Calculated properties

Calculations on Sr$_2$SiO$_4$ in I4/mmm, #139 with RS-DDH+SOC yield a computed E$_g$^dir of 7.220 eV.
Calculations on InScTe in P4/nmm, #129 with GGA-PBEsol yield an average volume per atom of 28.5 Å³ per atom.
With Stillinger-Weber (force field), we obtain for CdSe in P3121 (remark: doubtful) an average volume per atom of 26.7 Å³ per atom. As measured, CdSe (P63mc) has a volume of 28.05 Å³/atom (diffraction).
With GGA-PBEsol, we obtain for HfTi2Sn in Pmmm a formation enthalpy of -0.27 eV/atom.
With MS2, we obtain for CaAl$_2$S$_4$ in P$\bar{4}$2m, #111 an electron effective mass m* of 0.36 mₑ.
With PET-OMat-S (machine-learned potential), we obtain for SrYCuSe$_3$ in Cmcm, #63 (remark: without LO-TO splitting) a top zone-centre optical mode of 198 cm⁻¹.
With PET-OMat-S+D3(BJ) (machine-learned potential), we obtain for AcRhH$_6$ in R$\bar{3}$m, #166 (-3% biaxial (0001) strain at constant perpendicular cell length) a mean in-plane stress σ$_∥$ (positive = tensile) of -6.102 GPa.
With PET-OMAD-S (machine-learned potential), we obtain for Nb$_2$W$_3$C$_2$N$_3$ in P3m1, #156 an elastic constant C$_{44}$ of 177.9 GPa, a ν$_{VRH}$ of 0.261, a longitudinal sound velocity v$_l$ (polycrystalline) of 6.781 km/s, a transverse acoustic velocity v$_T$ in polycrystalline form of 3.854 km/s and a Debye temperature Θ$_D$ from the average sound velocity of 583.4 K.
With r²SCAN, we obtain for Au$_3$Tl$_2$InO$_6$ in C2/m, #12 a formation enthalpy of -0.72 eV/atom.
With LDA (VWN), we obtain for γ-InSe in R3m (+1.5% shear strain between [1-100] and [0001]) a computed E$_g$^dir of 0.247 eV. Measurements on unstrained InSe (rhombohedral, R3m) find a smallest direct gap of 1.35 eV.
With PET-OMAD-S+D3(BJ) (machine-learned potential), we obtain for Cd$_2$Pb$_3$S$_2$Te$_3$ in R3m, #160 (in the unit cell of Cd$_2$Hg$_3$S$_2$Te$_3$) a lowest ω$_{opt}$(Γ) (< 0 if imaginary) of -30.90 cm⁻¹.
With r2SCAN+D3(BJ), we obtain for SnS$_2$ in R$\bar{3}$m, #166 (+1.6% equibiaxial strain in (0001)) an average volume per atom of 23.5 Å³ per atom.